Simulation summary

Crystal; Method; a-axis lattice constant [Å]; Unit-cell parameter c [Å]; measured
layered perovskite Cs3Sb2Br9; PBE; 8.141; 9.949; a = 7.896, c = 9.699 Å (trigonal layered halide perovskite, synchrotron powder XRD)